With PBE, we obtain for B1 CaSe(001) surface (8.8-Å-thick slab) an electron affinity χ of 2.50 eV. Experiment gives CaSe (Fm-3m) an electron affinity of 2.32 eV (temperature dependence of conductivity and thermionic emission).

Calculations on GeSc2Se2Te2(010) surface (Imm2) (5.7-Å-thick slab) with PBEsol yield an electron affinity χ of 4.28 eV.